Computed values

Mg2Ni2Nb2O9 in #165 / r2SCAN / maximum atom-resolved spin moment 1.670 Bohr magnetons
ordered Ta0.5Nb0.5P in #25, uniaxial [100] strain of -0.5% / PBEsol / atomic volume 15 A^3/atom
ordered Ga0.5Al0.5Sb in #115 / rSCAN / calculated Eg (direct) 0.720 eV
CuAgCl2 in #115 / SevenNet-0+D3(BJ) (machine-learned potential) / ΔEf -0.5 eV/atom
NdLaTe6, sheet / r2SCAN+D3(BJ) (remark: doubtful) / workfunction 5.1 eV
Sc2In2GaN5 in #8, sheared by +1.5% between the [100] and [010] axes / MACE-MPA-0 (machine-learned potential) / strain energy 0.571 meV per atom / shear stress 1.036 GPa
CsPbBr2I in Amm2, -1.5% uniaxial strain along [100] / PBEsol / calculated Eg (direct) 1.529 eV
hcp titanium / vdW-DF-C09 / atomic volume 17 A^3/atom; vs measured: volume = 17.66 Å³/atom (diffraction)